Computed values

Calculations on Cr₂Ag₂O₇ [P-1, no. 2] with HSE06 yield a computed minimum direct band gap of 2.40 eV.
With HSE06, we obtain for skippenite (Bi₂TeSe₂) a computed minimum direct band gap of 1.25 eV. In the lab, Bi2TeSe2 (alloy, R-3m) shows a band gap of 0.25 eV (ARPES at 10-80 K).
Calculations on AlLa₃O₆ [Cmc2₁, no. 36] with HSE06 yield a computed minimum direct band gap of 5.85 eV and a computed fundamental gap including spin–orbit effects of 5.79 eV.
With HSE06, we obtain for MgCrO4 [Cmcm] a computed minimum direct band gap of 3.87 eV.
With r2SCAN, we obtain for dolomite-type BaTiB₂O₆ [R-3, no. 148] a computed minimum direct band gap of 2.92 eV.
With HSE06, we obtain for CuBa₂O₂Se [P4/mmm, no. 123] a computed minimum direct band gap of 1.50 eV.
Calculations on zinc-blende InAs [F-43m, no. 216] with HSE06 yield a computed minimum direct band gap of 0.43 eV. Measurements on InAs (F-43m) find a band gap of 0.35 eV (zincblende, 300 K).
Calculations on Ga₂GeO₅ [Pnnm, no. 58] with HSE06 yield a computed minimum direct band gap of 4.48 eV and a computed fundamental gap including spin–orbit effects of 4.48 eV.
With HSE06, we obtain for MoLaN₃ [C2/c, no. 15] a computed minimum direct band gap of 3.11 eV.
With HSE06, we obtain for WSc₂O₆ [P321, no. 150] a computed minimum direct band gap of 4.67 eV and a computed fundamental gap including spin–orbit effects of 4.50 eV.
Calculations on chalcopyrite CdSiAs₂ with HSE06 yield a computed minimum direct band gap of 1.43 eV and a computed fundamental gap including spin–orbit effects of 1.39 eV. In the lab, it shows a band gap of 1.6 eV.
With HSE06, we obtain for anti-Ruddlesden–Popper Ca₄As₂O [I4/mmm, no. 139] a computed minimum direct band gap of 2.19 eV and a computed fundamental gap including spin–orbit effects of 1.84 eV.
Calculations on AlOF [Pnma, no. 62] with r2SCAN yield a computed minimum direct band gap of 6.60 eV.
With r2SCAN, we obtain for BiAlCdTe [R3m, no. 160] a computed minimum direct band gap of 0.38 eV.
With HSE06, we obtain for CaC₂O₄ [Pmna, no. 53] a computed minimum direct band gap of 4.97 eV.
Calculations on Hf₃SiO₈ [P-43m, no. 215] with HSE06 yield a computed minimum direct band gap of 6.07 eV and a computed fundamental gap including spin–orbit effects of 6.03 eV.
With HSE06, we obtain for MgIn2GeN4 [I-42m] a computed minimum direct band gap of 1.95 eV and a computed fundamental gap including spin–orbit effects of 1.94 eV.
With HSE06, we obtain for CaC₄O₄ [I4₁/amd, no. 141] a computed minimum direct band gap of 5.47 eV.
Calculations on ZnSrO₂ [Pnma, no. 62] with HSE06 yield a computed minimum direct band gap of 3.85 eV and a computed fundamental gap including spin–orbit effects of 3.85 eV. Measurements on ZnSrO2 (Pnma) find a band gap of 3.95 eV (nanostructure, optical absorption edge).
Calculations on Mg₂Ge₂AsP₃ [C2, no. 5] with HSE06 yield a computed minimum direct band gap of 2.03 eV and a computed fundamental gap including spin–orbit effects of 2.01 eV.
With r2SCAN, we obtain for ScCuBaTe₃ [Cmcm, no. 63] a computed minimum direct band gap of 0.78 eV.